Computed values

PET-OMAD-S+D3(BJ) (machine-learned potential) predicts that chlorosilane (#36) (at 4 GPa) (remark: without LO-TO splitting) has a highest Γ-point phonon frequency of 2282 1/cm.
optB86b-vdW gives Au7Co (#225) (remark: not the ground state) a calculated band gap of 0.0 eV.
hybrid DFT (HSE06) predicts that Mg3S2Se4Zn3 (#8) (remark: doubtful) has a directional harmonic mean hole mass ⟨1/m_h*⟩⁻¹ of 0.489 m_e.
DFT (r2SCAN) gives Cs2CdS2 (Ibam) (+1.6% biaxial strain in the (010) plane, other dimensions held) a mean nearest-neighbour distance of 2.990 Å, a minimum distance from Cs to its nearest neighbors of 3.579 Å and a longest Cs–neighbour distance in the first coordination sphere of 4.227 Å.
r²SCANh gives ordered In0.5Al0.25Ga0.25Te0.75Se0.25 (#8) a calculated band gap of 1.0 eV.
hybrid DFT (HSE06) gives NiPtRh10 (#139) a net spin moment of 0.3 μB/atom.
hybrid DFT (HSE06) predicts that Mo3Si2Ti (#42) has an average volume per atom of 14 Å3/atom.
RPA@r²SCAN predicts that rock-salt gallium(III) arsenide (#225) (remark: doubtful: it includes the strain energy of another functional's geometry) has an E_form of 0.0 eV/atom. As measured, GaAs (F-43m) has a formation enthalpy of -71 kJ/mol (298 K).
MEAM (force field) predicts that Ni2V3 (#139) (+2% uniaxial strain along [001], other dimensions held) has a lowest zone-center optical phonon frequency (negative if imaginary) of 82.47 1/cm.
DFT-PBEsol gives GeNi2Pd (#123) a DOS near E_F (about ±0.2 eV) of 0.523 states/eV per atom, an avg. Fermi velocity v_F of 1.679 10⁵ m/s, an isotropic shear modulus μ (Hill approximation) of 83.31 GPa, a Hill Young's modulus E_H of 220.3 GPa, a c11 of 291.1 GPa and a c12 of 163.4 GPa.
SevenNet-0 (machine-learned potential) gives ordered Mg0.5Cd0.25Zn0.25O (#115) (+1% uniaxial strain along [001], other dimensions held) a strain-induced change in total energy of 0.549 meV/atom and a uniaxial stress (tension positive) of 1.306 GPa.
r²SCANh predicts that ordered In0.25Ga0.75P0.25As0.75 (#160) (+3% uniaxial strain along [1-100]) has an average volume per atom of 24 Å3/atom.
DFT (LDA) gives AgCaPdY (#216) a calculated band gap of 0.0 eV.
DFT (r2SCAN) gives CsI4In2Tl (#10) (+0.5% uniaxial strain along [010]) a cell length a of 8.818 Å, a length of lattice vector b of 5.114 Å, a c of 8.834 Å, a calculated density of 4.752 g cm⁻³, a mean nearest-neighbour distance of 3.540 Å and a minimum distance from In to its nearest neighbors of 3.474 Å.
hybrid DFT (HSE06) predicts that ordered CuIn0.5Al0.5SSe (#1) has a cell length a of 5.587 Å, a length of lattice vector b of 5.590 Å, a c of 6.793 Å, a calculated density of 4.706 g cm⁻³ and a mean nearest-neighbour distance of 2.346 Å.
DFT-PBEsol gives Ag2K2S4Ti (#21) a bulk elastic modulus of 28 GPa.
HSE12s gives AlMg2NaSe4 (#121) a calculated minimum direct band gap of 3.642 eV.
hybrid DFT (HSE06) predicts that GaSe2Y3 (#71) has an E_form of -1.6 eV/atom.
MS-PBEl gives SnHf2SiO8 (C2/m) (remark: doubtful: it includes the strain energy of another functional's geometry) an E_form of -2.7 eV/atom.
MS-PBEl predicts that F7KY2 (#65) has an average volume per atom of 18 Å3/atom.
DFT-PBEsol gives AgCuSe4SiZn (#82) an E_form of -0.3 eV/atom.
N12 predicts that CaFO (#12) (remark: doubtful) has a directional harmonic mean hole mass ⟨1/m_h*⟩⁻¹ of 8.038 m_e.
DFT (LDA) predicts that AuO2Y2 (#139) has an E_form of -2.9 eV/atom.
hybrid DFT (HSE06) predicts that CNZr4 (#65) (-1% biaxial strain in the (010) plane) has a lowest zone-center optical phonon frequency (negative if imaginary) of 73.54 1/cm.
DFT (r2SCAN) predicts that GaAlN2 (Pmmn) has an average volume per atom of 9 Å3/atom.
r²SCAN+D3(BJ) gives nitrosyl fluoride (#19) (remark: doubtful: it relaxed to a cell whose proportions differ from the given one's by over 8%) an average volume per atom of 14 Å3/atom.
DFT (r2SCAN) predicts that ordered Ta2Ga0.5In0.5C (#187) has a DOS near E_F (about ±0.2 eV) of 0.381 states/eV per atom.
HSE06+D3(BJ) gives AsCdISr (#166) (-2% biaxial strain in the (0001) plane) a lowest zone-center optical phonon frequency (negative if imaginary) of 32.77 1/cm.
DFT (r2SCAN) predicts that barium acetylide (#15) (remark: without LO-TO splitting) has a highest Γ-point phonon frequency of 1898 1/cm. When BaC2 (I4/mmm) is measured, the highest zone-centre phonon is 1832 cm⁻¹ (powder).
DFT (r2SCAN) predicts that ordered Cd0.25Zn0.25Hg0.5S0.25Te0.75 (#38) (remark: doubtful: the gap is so narrow that the bands may be inverted) has an electron band mass of 0.04 m_e.
HISS predicts that Co3Ga4V (#123) has a DOS near E_F (about ±0.2 eV) of 0.241 states/eV per atom.
DFT (r2SCAN) gives AgNiTi2 (#99) a lowest zone-center optical phonon frequency (negative if imaginary) of 137.8 1/cm.